Pt3Co2 [Cmmm] by r2SCAN -> atomic volume 13.8 A^3/atom
Sr2CaBr6 [C2/m], -1.5% uniaxial strain along [001] by rev-vdW-DF2 -> atomic volume 33.6 A^3/atom
Ta2Nb2VC5 [R3m] by r2SCAN -> atomic volume 10.8 A^3/atom
MoB3 (molybdenum triboride) [R-3m] by PBEsol -> atomic volume 8.4 A^3/atom
NaTiS2 [P-3m1] by revTPSS -> atomic volume 18.0 A^3/atom; vs expt.: NaTiS2 (R-3m): volume = 17.87 Å³/atom (diffraction)
MnPt7 [I4/mmm], +1% uniaxial strain along [110] by PBEsol -> atomic volume 14.8 A^3/atom
BaCaZnSe3 [P1], P1 order with 61% unlike pairs by MACE-MPA-0 (machine-learned potential) -> atomic volume 29.2 A^3/atom
CaCu2As2 [P4/nmm] by SevenNet-0 (machine-learned potential) -> atomic volume 18.0 A^3/atom